First-principles data

With HSE06@PBE, we obtain for RbNaH2O2 (Pm) a theoretical direct band gap of 4.343 eV.
With HSE, we obtain for Bi$_{4}$PO$_{4}$I (C2/m, No. 12) a theoretical direct band gap of 0.860 eV.
Calculations on Mg$_{2}$CdZnO$_{4}$ (P3m1, No. 156) ((11$\bar{2}$0) biaxial strain, ε$_{∥}$ = +3.6%, ε$_{⊥}$ = 0) with r²SCAN yield a theoretical direct band gap of 1.081 eV.
Calculations on LiBO2 (I-42d) with HSE06@PBE yield a theoretical direct band gap of 9.273 eV. Measurements on LiBO2 (P21/c) find an optical gap of 7.56 eV (vacuum-UV transmission cutoff).
Calculations on MgCdAlGa3S8 (R3m) with LDA yield a theoretical direct band gap of 1.474 eV.
With vdW-DF2, we obtain for YScInN$_{3}$ (P3m1, No. 156) a theoretical direct band gap of 1.860 eV.
Calculations on Cu$_{2}$GaAlO$_{4}$ (P2/m, No. 10) with HSE yield a theoretical direct band gap of 3.060 eV.
Calculations on InGa$_{4}$AlP$_{6}$ (R3, No. 146) with HSE06@PBE yield a theoretical direct band gap of 2.087 eV.
With LDA, we obtain for MgSbSe$_{3}$ (R$\bar{3}$, No. 148) a theoretical direct band gap of 0.913 eV.
With HSE, we obtain for SrTiO$_{2}$Se (Pmm2, No. 25) (2.5 GPa) a theoretical direct band gap of 2.269 eV.
Calculations on In$_{2}$GaAlO$_{6}$ (P$\bar{6}$m2, No. 187) (+1% strain applied along the [0001] axis) with PBE+D4 yield a theoretical direct band gap of 1.916 eV.
Calculations on CdSn$_{3}$O$_{4}$ (P4mm, No. 99) (using the ZnSn$_{3}$O$_{4}$ cell parameters) with rev-vdW-DF2 yield a theoretical direct band gap of 1.103 eV.
Calculations on indium monotelluride (InTe) (R3m, No. 160) with HSE06@PBE yield a theoretical direct band gap of 0.719 eV. In experiments on InTe (tetragonal TlSe-type, I4/mcm), the band gap is 0.4 eV (77 K, scanning tunnelling spectroscopy).
With GW (G0W0 from PBE), we obtain for GeSn$_{3}$O$_{8}$ (P2/m, No. 10) a theoretical direct band gap of 2.525 eV.
Calculations on Cs2Zn3ZrF12 (R-3m) (+3.6% biaxial strain in the (0001) plane, other dimensions held) with LDA yield a theoretical direct band gap of 3.586 eV.
Calculations on Ta2O5 (I4/mmm) with HSE06@PBE yield a theoretical direct band gap of 3.476 eV. In experiments on Ta2O5 (Amm2), the band gap is 4.0 eV (powder, diffuse reflectance).
With HSE06@PBE, we obtain for K$_{2}$ClBr (R$\bar{3}$m, No. 166) (+1.5% strain applied along the [11$\bar{2}$0] axis) a theoretical direct band gap of 5.594 eV.
Calculations on ZrSi$_{3}$C$_{4}$ (P3m1, No. 156) with HSE yield a theoretical direct band gap of 1.097 eV.
With AM05, we obtain for CdHg$_{2}$Te$_{3}$ (C2, No. 5) a theoretical direct band gap of 0.566 eV.
With HSE06@PBE, we obtain for an atomically thin sheet of tungsten disulfide (WS$_{2}$) (biaxial strain ε$_{∥}$ = +1.6%) a theoretical direct band gap of 2.084 eV.
Calculations on lanthanum tantalate (LaTaO$_{4}$) (P$\bar{4}$m2, No. 115) with GW (G0W0 from PBE) yield a theoretical direct band gap of 3.703 eV.
With HSE06@PBE, we obtain for GeSi$_{2}$C$_{3}$ (P3m1, No. 156) a theoretical direct band gap of 3.521 eV.
Calculations on NaInGeS$_{4}$ (P6$_{3}$, No. 173) (8 GPa) with PBE0 yield a theoretical direct band gap of 3.259 eV.
With PW91+SOC, we obtain for Sc2GaN3 (P-3m1) (on the lattice of Sc2InN3) a theoretical direct band gap of 1.978 eV.